Nb4S5Se3 (Cm) was studied in MVS, where its density of states within about 0.4 eV of the Fermi level equals 0.638 states/eV per atom.
CaMg5As4 (P-3m1, no. 164) was studied in LDA, where its bulk modulus equals 59 GPa.
Au3AgCu2 (P4/mmm, no. 123) was studied in HSE06, where its lowest optical phonon at the zone centre (negative if imaginary) equals 53.23 cm⁻¹.
Within HSE06, ordered Rb0.5K0.5CdP (P-3m1, no. 164) is found to have a calculated smallest direct gap of 1.021 eV.
Within r2SCAN, LiAlO2 (I-42d, no. 122) (lattice fixed to that of LiGaO2) is found to have a calculated smallest direct gap of 5.756 eV.
Within HSE06, TiCoPtGa (I-4m2) (at 4 GPa) is found to have a volume of 13.2 Å³ per atom.
GaAl2P2As (I-4m2, no. 119) ([110] axis strained uniaxially by +3%) was studied in HSE06, where its calculated smallest direct gap equals 2.350 eV.
Na2CaCl4 (C2/m) was studied in HSE06, where its electron effective mass equals 0.43 electron masses.
Within WC, HfPdNi2Ge2 (P4mm, no. 99) (remark: doubtful: it includes the strain energy of another functional's geometry) is found to have a formation energy of -0.48 eV per atom.
ordered Ta0.5Nb0.5CoSi (P-4m2, no. 115) (+0.75% (001) biaxial strain) was studied in WC, where its volume equals 14.7 Å³ per atom.
Within r2SCAN, TaB2F8 (C2/m, no. 12) is found to have a density of states within about 0.4 eV of the Fermi level of 0.423 states/eV per atom.
LiNbO3-type MgTiO3 was studied in r2SCAN, where its volume equals 10.2 Å³ per atom. Experiment gives MgTiO3 (R-3) a volume of 10.25 Å³/atom (diffraction).
Within r2SCAN, AgGaSiSe4 (I-4, no. 82) (lattice fixed to that of AgInSiSe4) is found to have a calculated band gap of 1.87 eV. Experimentally, unstrained AgGaSiSe4 (orthorhombic) has a band gap of 2.42 eV (100 K).
Within r2SCAN, LaSeS (Cm, no. 8) (remark: doubtful) is found to have a hole mass (harmonic mean over directions) of 0.610 m_e.
C2H6Zn (P21/c) (at 0.5 GPa) was studied in PET-OMat-S+D3(BJ) (machine-learned potential), where its volume equals 9.2 Å³ per atom.
Within sX-LDA, 1T-PdTe2 is found to have a calculated band gap of 0.00 eV. As measured, PdTe2 (P-3m1) has a band gap of 0 eV (C6, a metal, no gap).
CaSc2Rh3 (P4/mmm, no. 123) was studied in r2SCAN, where its density of states within about 0.2 eV of the Fermi level equals 0.347 states/eV per atom.
HfCo5 (Cmmm, no. 65) was studied in TASK, where its magnetic moment equals 1.17 μB per atom.
Nb2WSi6 (C222) (on the lattice of V2WSi6) was studied in optB88-vdW, where its calculated band gap equals 0.00 eV.
SrGa2S2Se2 (Cccm) was studied in r2SCAN+rVV10, where its calculated smallest direct gap equals 2.640 eV.
TiCo2Al3 (P4/mmm, no. 123) was studied in PBEsol, where its bulk modulus equals 159 GPa.
ordered Ge0.5Si0.5SSe (C2, no. 5) was studied in LAK, where its calculated smallest direct gap equals 2.391 eV.
Within HSE06, BaSi2 (P4332, no. 212) ([001] axis strained uniaxially by +1.5%) is found to have a calculated band gap of 0.34 eV. Experiment gives unstrained BaSi2 (Pnma) a band gap of 1.3 eV.
ordered Ge0.75Si0.25O2 (C2/m, no. 12) was studied in r2SCAN, where its volume equals 8.9 Å³ per atom.